Calculated properties

formula & space group & system & functional & remark & result & measured \\
\hline
Sc8Fe3RuPd4 & I4/mmm & +1% uniaxial strain along [001] & r²SCAN & - & mean density of states in a window of roughly ±0.4 eV centred on E$_F$ 0.338 states/eV per atom; strain energy 0.816 meV per atom; uniaxial stress (+ tensile, − compressive) 1.776 GPa & - \\
Ni$_3$Se$_4$ & No. 166 & - & TM & - & calculated band-gap energy 0.00 eV & Ni3Se4 (C2/m): band gap 0 eV (metallic, no gap) \\
Ni$_3$Cu$_2$Al & No. 12 & - & PBEsol & - & calculated band-gap energy 0.00 eV & - \\
ordered Ta$_{0.875}$Nb$_{0.125}$ & No. 47 & - & MACE-MPA-0 (machine-learned potential) & - & V/N 18.3 Å³/atom & - \\
PbSi$_7$C$_3$Ge$_5$ & No. 160 & P = 4 GPa & PBEsol & - & V/N 17.2 Å³/atom & - \\
Mg2MoInO6 & R3 & +1% biaxial strain in the (0001) plane & LDA & - & magnetic moment 0.10 μB/atom & - \\
SmRuGe & P4/nmm & on the lattice of SmFeGe & N12 & - & magnetic moment 2.04 μB/atom & - \\
HfTiPd2Ni2Al2 & Pmn21 & -2% biaxial strain in the (001) plane & r²SCAN & - & longest Al bond length in the first coordination shell 3.184 angstrom; out-of-plane strain ε$_⊥$ for the (001) orientation 3.429 % & - \\
MgBeZn2Te4 & P3m1 & - & PBEsol & - & Debye temperature Θ$_D$ from the average sound velocity 223.3 K & - \\
Sr$_3$C & No. 67 & fixed Ba$_3$C cell & HISS & - & calculated band-gap energy 0.00 eV & - \\
Pb$_2$CdSnS$_4$ & No. 160 & - & PET-MAD-S 1.6 (machine-learned potential) & - & C$_{44}$ 29.33 GPa; polycrystalline Poisson's ratio ν (Hill average) 0.340; longitudinal sound velocity v$_l$ (polycrystalline) 3.675 km/s; v$_t$ (polycrystal) 1.808 km/s; Debye temperature Θ$_D$ from the average sound velocity 208.0 K & - \\
Al$_3$BAs$_3$Sb & No. 38 & - & PBEsol & - & calculated lowest direct band-gap energy E$_{dir}$ 0.692 eV & - \\
Mn$_2$Cl$_2$BrI & No. 8 & ↑↑↓ & optB86b-vdW+U & - & highest spin magnetic moment among all atomic sites 4.617 μB; energy relative to the ferromagnetically initialized state -0.025 meV per Mn atom & - \\
Ge3SSe3Te2 & P3m1 & - & HSE06+D3(BJ) & - & calculated band-gap energy 0.00 eV & - \\
Ru$_2$FeAl & No. 225 & ε$_{biax}$ = -1.6% in the (110) plane & HSE06 & not the ground state & mean density of states in a window of roughly ±0.2 eV centred on E$_F$ 0.529 states/eV per atom; electron spin polarization in an energy window around E$_F$ 69.61 %; highest spin magnetic moment among all atomic sites 3.359 μB & - \\
ordered In$_{0.625}$Ga$_{0.375}$Se & No. 156 & ε_[11-20] = -1%, uniaxial & rev-vdW-DF2 & - & calculated band-gap energy 0.32 eV & - \\
BaNdPt4 & F-43m & - & PBEsol & - & mean density of states in a window of roughly ±0.2 eV centred on E$_F$ 1.641 states/eV per atom; electron spin polarization in an energy window around E$_F$ 56.40 %; highest spin magnetic moment among all atomic sites 3.128 μB & - \\
Mg6S2SeTe3 & P3m1 & - & SevenNet-l3i5 (machine-learned potential) & without LO-TO splitting & maximum zone-center phonon frequency (no LO-TO splitting) 347 cm⁻¹ & - \\
FeIn$_4$ & No. 229 & - & HSE06 & doubtful & ΔE$_f$ 0.08 eV atom⁻¹ & - \\
V$_2$NiRh & No. 63 & ε_[100] = +1%, uniaxial & r²SCAN & - & mean density of states in a window of roughly ±0.2 eV centred on E$_F$ 0.991 states/eV per atom; strain energy 0.532 meV per atom; uniaxial stress (+ tensile, − compressive) 1.196 GPa & - \\
Mg$_2$Zr$_2$PdPtIn$_2$ & No. 115 & - & WC & - & mean density of states in a window of roughly ±0.2 eV centred on E$_F$ 0.376 states/eV per atom & - \\
W & Im-3m & - & r²SCAN & - & mean density of states in a window of roughly ±0.2 eV centred on E$_F$ 0.391 states/eV per atom; mean Fermi velocity ⟨v$_F$⟩ 8.432 10⁵ m/s & - \\
L10 NiPt & P4/mmm & - & EAM (force field) & - & V/N 12.6 Å³/atom & - \\
Cd3GeS3Te & Amm2 & -4.5% biaxial strain in the (001) plane & HSE06 & - & V/N 26.0 Å³/atom & - \\
MgLaNi$_2$Sb$_2$ & No. 164 & - & WC & - & V/N 20.0 Å³/atom & - \\
Ge$_2$N$_2$O & No. 36 & ε_[100] = +0.75%, uniaxial & HSE06 & - & a-axis lattice constant 9.421 angstrom; cell parameter along the b axis 5.773 angstrom; lattice constant c 5.123 angstrom; ρ 4.512 g/cc; avg. NN distance r$_{NN}$ 1.779 angstrom; shortest O–X distance (X in the first shell) 1.754 angstrom & Ge2N2O (Cmc21): a = 9.312, b = 5.755, c = 5.105 Å (diffraction, on the paper's own axes) \\
Mg2AgAlTe4 & I-42m & - & PBEsol & without LO-TO splitting & maximum zone-center phonon frequency (no LO-TO splitting) 304 cm⁻¹ & - \\
ZnAuAg$_3$ & No. 8 & - & r²SCAN & - & a-axis lattice constant 8.915 angstrom; cell parameter along the b axis 12.49 angstrom; lattice constant c 6.243 angstrom; ρ 11.65 g/cc; avg. NN distance r$_{NN}$ 2.752 angstrom; conventional unit cell angle β 133.9 deg & - \\
LuSe$_5$ & No. 63 & ε$_{biax}$ = +3% in the (010) plane & HSE06+D3(BJ) & - & mean density of states in a window of roughly ±0.4 eV centred on E$_F$ 0.421 states/eV per atom & - \\
UAsS & No. 139 & - & r²SCAN & - & ΔE$_f$ -1.48 eV atom⁻¹ & - \\
Rb$_4$F$_3$Br & No. 47 & - & PBEsol & - & ΔE$_f$ -2.41 eV atom⁻¹ & - \\
Fe$_2$V$_2$O$_7$ & No. 15 & - & PET-OMat-S (machine-learned potential) & - & compression modulus 75 GPa & - \\